First-principles data

At the DFT-r2SCAN level, the (102) surface of MgSb (P4/nmm) shows an E_surf of 0.1 J m-2. According to Meep, on r²SCAN with the gap of HSE06, monoclinic MgSbF5 (C2/c) has a wire-grid PER at 193 nm of 10.0 dB and a pass-axis transmittance of the wire grid at 193 nm of 51 %. At the AMSET without the carriers' screening of phonons (r²SCAN's bands fitted to HSE06's, with spin-orbit coupling) level, Mg2HgTe3 (Imm2) (temperature: 600, bands: hse06, carriers: holes, doping: 19) shows an AMSET thermopower at 600 K for 10¹⁹ cm⁻³ hole doping of 417 μV/K, a peak thermoelectric power factor (PF) for holes calculated with AMSET at 600 K of 8.1 μW/(cm K²), a maximum p-type power factor along the best axis at 600 K from AMSET of 11.3 μW/(cm K²), a thermoelectric power factor (PF) anisotropy ratio, best/worst axis, with hole doping optimized for the best axis (AMSET, T = 600 K) of 1.9 and a maximum p-type thermoelectric figure of merit at 600 K (assumed κL) of 0.36. At the DFT-r2SCAN level, monoclinic Au5Ir2Ba12 (C2/m) shows a ρ_calc of 6.24 g/cm3, an E_compound − E_competing phases of 22 meV atom⁻¹, an energy of cohesion of 3.44 eV per atom and a density of states at the Fermi energy of 0.61 per eV per atom. At the DFT-r2SCAN level, trigonal Ga2Co3Ti (P-3m1) shows a modulus of rigidity of 102 GPa and a modulus of elasticity of 256 GPa. At the HSE06+D3 level, K2PtO2 (Immm) shows a magnetic moment of 0.0 Bohr magnetons per atom. According to r²SCANh, tetragonal Th2N2Te (I4/mmm) has a low-frequency dielectric constant of 31. According to DFT-r2SCAN, hexagonal gadolinium indate has a ρ_calc of 7.38 g/cm3, an E_compound − E_competing phases of -5 meV atom⁻¹ and an energy of cohesion of 5.77 eV per atom. At the r²SCAN+rVV10 level, tetragonal Be4Te3Se (I-42m) (temperature: 300) shows a phonon thermal conductivity along the c axis at 300 K from r2SCAN Boltzmann transport calculations of 41.13 W/m-K. At the DFT-r2SCAN level, hexagonal AgMgLa (P-62m) shows a volume per atom of 26 A^3/atom. At the DFT-r2SCAN level, Th2Pd (I4/mcm) shows a B0 of 86 GPa. According to DFT-r2SCAN, the rhombohedral Ti12Zr6O (01-12) surface (R-3m) has a vacuum work function of 3.4 eV. At the DFT-r2SCAN level, the hexagonal Ga3Co2Sr (11-21) surface (P6/mmm) shows a vacuum work function of 3.3 eV. At the r²SCAN+rVV10 level, zinc-blende beryllium polonide (F-43m) shows a calculated bandgap of 1.9 eV. At the r²SCAN+rVV10 level, Pb3Tb14Se24 (C2) shows a ρ_calc of 7.85 g/cm3 and an E_compound − E_competing phases of 44 meV atom⁻¹. At the DFT-r2SCAN level, orthorhombic Cd2Au3Ba (Cmcm) shows a volume per atom of 25 A^3/atom. According to DFT-r2SCAN, GaTiO3 (P-3) has a volume per atom of 13 A^3/atom. At the DFT-r2SCAN level, rhombohedral thorium nitride fluoride (ThNF) (R-3m) shows a ²²⁹Th quadrupole coupling constant of 617.6 MHz. At the r²SCAN+rVV10 level, cubic BeHg3Se4 (P-43m) shows a magnetic moment of 0.0 Bohr magnetons per atom. At the r²SCAN+rVV10 level, monoclinic CaBr2·2H2O (C2/m) shows a ρ_calc of 2.66 g/cm3, an E_compound − E_competing phases of 11 meV atom⁻¹ and an energy of cohesion of 3.74 eV per atom. At the DFT-r2SCAN level, the orthorhombic Sc2KF7 (100) surface (Cmmm) shows an E_surf of 0.4 J m-2. According to HSEsol, tetragonal AlHg2AgTe4 (I-42m) has a calculated minimum direct band gap of 0.94 eV, a calculated band gap including spin-orbit coupling of 0.67 eV, a ρ_calc of 6.83 g/cm3 and an E_compound − E_competing phases of 3 meV atom⁻¹. According to HSEsol, tetragonal Zn4CdSe5 (I-4) has a heat of formation of -0.8 eV per atom. According to r²SCAN+U, cubic Cu6GdO8Cl (Fm-3m) has a B0 of 151 GPa. At the Meep, on r²SCAN+rVV10 with the gap of VASP's G₀W₀@r²SCAN level, alpha-CoI2 (P-3m1) (gap: G0W0, wavelength: 365, period: 100, width: 30, height: 150) shows a wire-grid PER at 365 nm of 6.9 dB and a pass-axis transmittance of the wire grid at 365 nm of 84 %. According to r²SCAN+rVV10 with the gap of HSE06, with independent particles, stannite ZnCu2SiTe4 (I-42m) (gap: HSE06) has a thickness for OD 3 at 193 nm of 47 nm, a thin-film refractive index (n) at λ = 193 nm of 2.04 and an extinction coefficient κ of the film at a wavelength of 193 nm of 2.23. According to PBEsol, harmonic, orthorhombic Sn2CaO5 (Pbam) has a lowest Γ-point optical phonon frequency (PBEsol, negative if imaginary) of 55 1/cm, a PBEsol maximum zone-center phonon frequency without the nonanalytic term of 714 1/cm, a PBEsol-calculated frequency of the lowest-lying cell-doubling phonon (negative for an unstable mode) of -24 1/cm, a GGA-PBEsol frequency of the leading phonon instability (negative, 0 if absent) of -24 1/cm and a maximum lattice vibrational frequency at the PBEsol level of 716 1/cm. According to r²SCAN+rVV10, tetragonal AuCu2Y4Sb8 (P-4m2) has a volume per atom of 24 A^3/atom. At the DFT-r2SCAN level, tetragonal Ti2YN3 (I4/mmm) shows a volume per atom of 11 A^3/atom. According to DFT-r2SCAN, the orthorhombic AuLi3S2 (110) surface (Ibam) has an E_surf of 0.6 J m-2. At the DFT-r2SCAN level, Nb4AlC3 (P63/mmc) shows a modulus of rigidity of 154 GPa and a modulus of elasticity of 376 GPa. Experiment gives it a shear modulus of 127 GPa (413 MAX phase) and a Young's modulus of 306 GPa. According to DFT-r2SCAN, monoclinic Ga2Sr2GeO7 (P21) has a calculated bandgap of 3.7 eV.